Within DFT (r2SCAN), neutral Ca_Sr in Ca1 Ir2 Si2 Sr1 [P4mm] (pure-element reservoirs, 24-atom supercell) is found to have an E_f of -0.06 eV.
Within WC, In2 Ta1 Ti3 [P4/mmm] is found to have an average DOS within approximately ±0.2 eV of the Fermi level of 0.733 states/eV per atom.
Ti1 V2 [Fd-3m] was studied in DFT (r2SCAN), where its a equals 7.092 Å.
The (100) surface of As2 Ga3 In2 Sb3 [Imm2] (8.6 Å thick) was studied in hybrid DFT (HSE06), where its electron affinity χ equals 3.90 eV.
Neutral H_i in Hg1 Si1 Te4 Tl2 [I-42m] (pure-element reservoirs, 32-atom supercell) was studied in DFT (r2SCAN), where its E_f equals 0.88 eV.
Within DFT (LDA), the (001) surface of Ti2Sn [I4/mmm] (18.0 Å film) is found to have a surface energy of 2.99 J/m².
The (11-20) surface of Br3 Cs1 [R-3m] (16.0 Å thick) was studied in v2-sregTM, where its theoretical direct gap Eg,dir equals 2.224 eV.
Within DFT (r2SCAN), a (110) thin film of Au1 Fe2 Pt1 (around 8 angstroms thick, outermost gold swapped out for copper) is found to have an average DOS within approximately ±0.2 eV of the Fermi level of 0.640 states/eV per atom, a spin polarization near the Fermi level of -60.90 % and a largest single-site spin moment (m_max) of 3.259 Bohr magnetons.
Within hybrid DFT (HSE06), the (10-10) surface of Al3 Ca3 Ge2 Pd1 [P-62m] (6.0 Å thick) is found to have a work function φ of 3.41 eV.
Within DFT (PBEsol), a (100) film of BaSr8Ca4 (about 7 Å thick (on the ordered crystal's own axes), with Li for the outermost Ca) (remark: doubtful) is found to have an average DOS within approximately ±0.2 eV of the Fermi level of 1.090 states/eV per atom.
Se_Te in Pb6 S5 Te1 [P2/m] (1 out of 4) was studied in SevenNet-0 (machine-learned potential), where its ΔE_sub equals -0.45 eV.
Ag3 Ge1 S4 [Pmn2_1] was studied in DFT (r2SCAN), where its a equals 7.787 Å, its b equals 6.887 Å, its lattice constant c equals 6.659 Å, its mass per unit volume equals 4.878 g/cm³, its mean nearest-neighbour distance equals 2.333 Å and its shortest interatomic distance equals 2.229 Å.
Within DFT (PBEsol), neutral Ge_C in C2 Ge3 Si3 Sn2 [C2] (pure-element reservoirs, 30-atom supercell) is found to have an E_f of -0.23 eV.
Within PET-MAD-S 1.6 (machine-learned potential), Cu2 Ga1 Ti3 [P4/mmm] is found to have a GH of 57.50 GPa, an E_VRH of 148.8 GPa, an elastic stiffness constant C11 of 162.1 GPa, an elastic stiffness constant C12 of 101.2 GPa, an elastic stiffness constant C13 of 86.95 GPa and an elastic stiffness constant C33 of 209.4 GPa.
In the lab, bulk RuAl2 (Fddd) shows a band gap of 0.3 eV (polycrystal, 95% dense, Arrhenius fit of resistivity above 500 K). Within TASK, the (010) surface of C54 RuAl2 (10.0 Å thick) is found to have a theoretical band gap of 0.00 eV.
Within DFT (r2SCAN), neutral Vac_Mg (site 1 of 2) in Mg5 O6 Zn1 [R32] (48-atom simulation cell) is found to have a largest single-site spin moment (m_max) of 0.329 Bohr magnetons.
Ti_Ta in Nb4 Ta1 [I4/m] (1 out of 5) was studied in DFT (r2SCAN), where its a equals 7.386 Å, its lattice constant c equals 3.296 Å, its average distance from the dopant site to its 8 nearest neighbors equals 2.877 Å and its volumetric strain based on volume per atom equals -0.241 %.
Within DFT (r2SCAN), a (110) film of Hf3RuZn2 (about 9 Å thick) is found to have a work function φ of 4.36 eV.
The (100) surface of As1 In3 P2 [C2] (12.6 Å thick) was studied in hybrid DFT (HSE06), where its theoretical band gap equals 1.59 eV.
Within DFT (LDA), VCr2Pt8 [Immm] is found to have a magnetization M of 0.44 μB per atom.
Within DFT (PBEsol), the (101) surface of NbIr [P4/mmm] (6.9 Å film) (remark: doubtful: the cells may differ in a second way, such as a distortion that only some of them made, so their differences needn't come from the stated change) is found to have an average DOS within approximately ±0.2 eV of the Fermi level of 1.174 states/eV per atom.
Within DFT (PBEsol), the (100) surface of Hg2 S5 Zn3 [Imm2] (3.9 Å thick) is found to have a surface energy of 0.31 J/m².
Within DFT (r2SCAN), C1 Ga1 Mn1 Sc2 [C2/m] is found to have an a of 6.407 Å, a b of 6.403 Å, a lattice constant c of 3.683 Å, a mass per unit volume of 4.981 g/cm³, a mean nearest-neighbour distance of 2.226 Å and a mean separation ⟨d⟩ between gallium and its 12 closest neighbors of 3.013 Å.
Within rVV10, neutral Si_Ni (site 3 of 3) in Ca2 In1 Ni4 Si3 [P-4m2] (pure-element reservoirs, 30-atom supercell) (remark: doubtful: it includes the strain energy of another functional's geometry) is found to have an E_f of 0.90 eV.
Neutral Vac_Te in In3 Te3 Y10 [P-62m] (32-atom simulation cell) was studied in DFT (r2SCAN), where its mean outward NN displacement Δr around the defect equals -0.014 Å and its max. displacement of host atoms equals 0.083 Å.
F6 W1 Zn1 [R-3] was studied in DFT (r2SCAN), where its a equals 5.009 Å and its lattice constant c equals 14.23 Å.
Within PET-OMAD-S (machine-learned potential), the (100) surface of CaZnGa3 [I-4m2] (6.2 Å film) is found to have a surface energy of 0.84 J/m².
Ga_Al (site 1 of 2) in Al3 Ni2 Y1 [P6/mmm] (1 out of 18) was studied in DFT (r2SCAN), where its ΔE_sub equals 0.14 eV.
Al1 As3 In4 N2 [Cm] was studied in DFT (r2SCAN), where its average DOS within approximately ±0.4 eV of the Fermi level equals 0.104 states/eV per atom.
Fe substituting for Mo in Nb2MoReSe8 [Pmm2] (1 in 4) was studied in DFT (LDA), where its average DOS within approximately ±0.4 eV of the Fermi level equals 0.543 states/eV per atom, its spin polarization near the Fermi level equals -3.14 %, its net spin magnetization integrated over the cell equals 1.809 Bohr magnetons and its largest single-site spin moment (m_max) equals 1.698 Bohr magnetons.
Hf_W in tetragonal BaWO4 (1 out of 4) was studied in BEEF-vdW (remark: doubtful: it includes the strain energy of another functional's geometry), where its ΔE_sub equals 2.35 eV.
The (10-10) surface of Fe5 Sn1 [P-3m1] (14.2 Å thick) was studied in hybrid DFT (HSE06) (remark: doubtful: it includes the strain energy of another functional's geometry), where its surface energy equals 1.90 J/m².